Computed values

tetragonal ordered Sc0.5Al0.5N [P4/mmm, #123] was studied in DFT (PBE), where its shear modulus (Hill average) equals 167.3 GPa, its Young's modulus (Hill average) equals 397.4 GPa, its Poisson's ratio (Hill average) equals 0.188, its longitudinal speed of sound in a polycrystal equals 10.33 km/s, its transverse speed of sound in a polycrystal equals 6.405 km/s and its elastic Debye temperature equals 970.3 K. A sheet of 1T-HfS2 [P-3m1] (2 layers) was studied in r2SCAN+rVV10, where its ionization energy equals 6.66 eV. tetragonal ordered PdPtSi0.5Ge1.5 [I4mm, #107] was studied in DFT-LDA, where its theoretical band gap equals 0.00 eV. Within r2SCAN meta-GGA, tetragonal cobalt iridium carbide Co2Ir2C [P4/mmm, #123] is found to have a net moment of 1.04 μB/atom. The (010) surface of orthorhombic Ta2O5 (tantala) [Cmmm, #65] (13.1 Å film) was studied in DFT (PBE), where its surface energy equals 0.61 J/m2. Within DFT (PBE), triclinic ordered In1.5Ga0.5Se1.5S1.5 [P1, #1] is found to have an energy of mixing from In3GaS6 and In3GaSe6 in the R3 structure of 5.780 meV/atom. Within DFT (PBE), substitutional Al on the Ga site in cubic indium gallium bromide In3GaBr3 [Pm-3m, #221] (1 in 4) is found to have a density of states within about 0.4 eV of the Fermi level of 0.310 states/eV per atom. The (100) surface of Ir2NiSi6 [I4/mmm] (3.9 Å film) was studied in r2SCAN meta-GGA, where its work function equals 4.80 eV. Substitutional Mo on the Nb site (site 1 of 3) in monoclinic ordered NbAs0.75P0.25 [C2, #5] (1 in 16) was studied in optB88-vdW (remark: doubtful: it includes the strain energy of another functional's geometry), where its substitution energy equals 1.05 eV. Experimentally, SrTe (Fm-3m) has a smallest direct gap of 3.6 eV (optical spectroscopy). Within PBE0@PBE, rock-salt SrTe [Fm-3m] is found to have a theoretical band gap of 3.09 eV. Within DFT (PBEsol), the (11-20) surface of PdNiIn3 [P3m1] (4.4 Å film) is found to have a work function of 4.41 eV. Within DFT (PBEsol), substitutional S on the N site (next to 4 Y) in trigonal gallium yttrium nitride GaY2N3 [P3m1, #156] (1 in 12) is found to have a lattice constant a of 3.598 Å, a lattice constant c of 8.710 Å, a mean distance from the doped site to its 4 nearest neighbours of 2.664 Å and a change in volume per atom of 3.586 %. Experiment gives ScAlO3 (Pnma) a longitudinal speed of sound of 9.25 km/s (polycrystal, bulk density 4.15 g/cm3). Experiment gives ScAlO3 (perovskite, Pnma) a transverse speed of sound of 5.72 km/s (isotropic aggregate value). Within DFT (PBE), rhombohedral ScAlO3 (scandium aluminate) [R3c, #161] is found to have an elastic constant C13 of 91.18 GPa, an elastic constant C33 of 249.8 GPa, an elastic constant C44 of 95.60 GPa, a Poisson's ratio (Hill average) of 0.269, a longitudinal speed of sound in a polycrystal of 8.860 km/s and a transverse speed of sound in a polycrystal of 4.978 km/s. Within DFT (PBE), hexagonal indium gallium antimonide In6GaSb [P-6m2, #187] is found to have a density of states within about 0.4 eV of the Fermi level of 0.522 states/eV per atom. A sheet of PbBrI [R3m] (2 layers) was studied in rev-vdW-DF2, where its mean distance to the nearest neighbour equals 3.123 Å, its height between the outermost atoms equals 10.30 Å and its mean spacing of the layers equals 6.718 Å. Experiment gives Co0.75Mn0.25 (alloy, Fm-3m) a saturation moment per atom of 0.5 μB (magnetisation). Within r2SCAN meta-GGA, orthorhombic Mn-Co compound MnCo3 [Pmmm, #47] is found to have a net moment of 2.15 μB/atom. A neutral N vacancy (site 4 of 8) in monoclinic ordered Si0.5Ge2.5N4 [Pm, #6] (28-atom cell) was studied in DFT (PBE) (remark: doubtful: the moment doesn't fit the electron count, so bands are partly filled on this k-mesh), where its net spin moment of the cell equals 0.557 μB and its largest spin moment on one atom equals 0.054 μB. In experiments on Bi (phase not stated), the mean surface energy is 0.55 J/m² (523 K). Within PBE+D3(BJ), the (11-20) surface of rhombohedral bismuth [R-3m, #166] (11.3 Å film) (remark: doubtful: it includes the strain energy of another functional's geometry) is found to have a surface energy of 0.62 J/m2. The (010) surface of orthorhombic ordered NbAs0.5P0.5 [Imm2, #44] (6.9 Å film) was studied in PBE+rVV10L (remark: doubtful: it includes the strain energy of another functional's geometry), where its surface energy equals 2.63 J/m2. An isolated sheet of monoclinic ordered Cd0.5Zn0.5Cl2 [C2/m, #12] (2 layers) was studied in HSE06@PBE, where its theoretical smallest direct gap equals 5.213 eV. Within DFT (PBEsol), a (001) thin film of Ag (silver) (about 8 Å thick, with Co for the outermost Ag) is found to have a work function of 4.53 eV. Substitutional Si on the N site in soda niter (sodium nitrate) (25% Si) was studied in DFT (PBEsol), where its lattice constant a equals 5.216 Å, its lattice constant c equals 16.50 Å, its mean distance from the doped site to its 3 nearest neighbours equals 1.573 Å and its change in volume per atom equals 4.468 %. Within DFT (PBEsol), orthorhombic C2N3Nb6Si [Amm2, #38] is found to have a density of states within about 0.4 eV of the Fermi level of 0.517 states/eV per atom. Within r2SCAN meta-GGA, VMoNi4 [C2/m] (remark: doubtful: it includes the strain energy of another functional's geometry) is found to have an energy of formation of -0.13 eV/atom.